HSE06 hybrid DFT run on MgCu2SiS4 (space group Pmn21), Sb substituting for S (site 2 of 3), 1 in 16 finished: computed width of the largest electronic gap close to EF = 1.304 eV, computed E_gap (HOMO-LUMO) = 0.772 eV, total spin magnetic moment of the cell = 1 Bohr magnetons, largest atomic spin magnetic moment = 0.220 Bohr magnetons [measured: undoped MgCu2SiS4 (Pmn21): band gap 3.2 eV (powder, UV/Vis/NIR diffuse reflectance)]
AM05 run on anatase TiO2 (space group I4_1/amd) finished: computed width of the largest electronic gap close to EF = 2.128 eV, computed E_gap (HOMO-LUMO) = 2.128 eV [measured: band gap 3.2 eV (anatase, bulk)]
HSE12s run on PbCO2Cl (110) (space group C2/m), 8.3 Å thick finished: CBM depth below vacuum = 3.10 eV
DFT (PBEsol) run on Mn4LaSe8 (space group R-3m), neutral selenium vacancy (V_Se) (site 2 of 2), supercell of 26 atoms (remark: doubtful: the cells may differ in a second way, such as a distortion that only some of them made, so their differences needn't come from the stated change) finished: density of states within about 0.4 eV of the Fermi energy = 0.715 states/eV per atom, near-EF spin polarization = -1.19 %, total spin magnetic moment of the cell = 23.08 Bohr magnetons, largest atomic spin magnetic moment = 3.816 Bohr magnetons
HISS run on TiWHf2O8 (space group Pm) finished: largest atomic spin magnetic moment = 0.727 Bohr magnetons
PET-MAD-S 1.6 (machine-learned potential) run on MoSi2-type PdTi2 (space group I4/mmm), gallium-for-palladium substitution (Ga_Pd), 1 of 9 replaced finished: substitutional energy = 0.46 eV
r2SCAN meta-GGA run on VRb2Cl4Br2 (101) (space group I4/mmm), 11.5 Å thick finished: average distance from each atom to its closest neighbor = 2.608 angstrom, film thickness t from the outermost nuclear positions = 8.948 angstrom, shortest nearest-neighbor distance = 2.295 angstrom
SG4 run on La3Pt7Ag2 (space group C2/m), Cd substituting for Ag, 1 in 6 (remark: doubtful: the average over energy may be far from the value at the Fermi level itself, and can even change the other way) finished: density of states within about 0.4 eV of the Fermi energy = 0.562 states/eV per atom
HSEsol run on fluorite-type PtAl2 (space group Fm-3m) finished: density of states within about 0.4 eV of the Fermi energy = 0.337 states/eV per atom
PBEsol+DMFT run on BaInCrF6 (space group P3m1), neutral Cr vacancy, 54-atom cell finished: max. long-lived d moment (PM state) = 2.942 Bohr magnetons, maximum short-time (τ = 0) d-shell moment = 3.022 Bohr magnetons
r2SCAN meta-GGA run on Mg2BaS3 (space group Immm), neutral magnesium vacancy (V_Mg), supercell of 30 atoms finished: total spin magnetic moment of the cell = 1.926 Bohr magnetons, largest atomic spin magnetic moment = 0.316 Bohr magnetons
r2SCAN+rVV10 run on AlFe (001) (space group Imma), 12.2 Å thick finished: net spin moment = 1.19 Bohr magnetons per atom